- ullmannite-type IrBiS, uniaxially strained by -1.2% along [001]: GGA-PBEsol electron band mass 0.38 m_e
- C3H3FN2O3 (space group P2_1/m): HSE12+SOC calculated energy band gap 5.10 eV
- Lu2N (space group P63mc): rSCAN mean density of states in a window of roughly ±0.2 eV centred on EF 0.632 states/eV per atom
- HfSSe (space group Pm): r2SCAN+rVV10 average distance from the Hf site to its 6 nearest neighbors 2.602 Å
- GaAsS4 (space group I-4): PET-OMat-S (machine-learned potential) softest optical mode frequency at q = 0 (negative if unstable) 77.34 cm-1
- Fe2PtNiN (space group P4/mmm), at 15 gigapascals: rVV10 mean density of states in a window of roughly ±0.2 eV centred on EF 0.826 states/eV per atom, spin polarisation of the electronic states near the Fermi level -58.29 %, largest atomic spin magnetic moment 2.383 μB, MAE (positive for easy axis) 0.316 meV per atom, magneto-crystalline anisotropy energy (MAE) per volume (positive values favour an easy axis) 4.648 MJ/m³, orbital magnetic moment of the most magnetic element 0.039 μB
- V2Ni3 (space group I4/mmm): r²SCAN mean density of states in a window of roughly ±0.2 eV centred on EF 0.972 states/eV per atom
- Cu5AuAg2In6Sn2 (space group Fmm2), (010) in-plane biaxial strain of -1.2%: r²SCAN average in-plane stress (tensile positive) -1.392 GPa
- GeHfO3 (space group Pm-3m), at 9 GPa: MS-PBEl electron band mass 0.27 m_e
- ε-Bi2O3: GGA-PBEsol average volume per atom 17.5 Å^3/atom [observed: volume = 17.62 Å³/atom (293 K, diffraction)]
- Sr3TiGeO7 (space group I4mm), at the lattice parameters of Sr3TiSnO7: HSE calculated energy band gap 3.24 eV
- Tl2Ag2SeS (space group Ima2): HSE (remark: doubtful: it includes the strain energy of another functional's geometry) energy relative to the ordered P4mm structure -0.542 meV per atom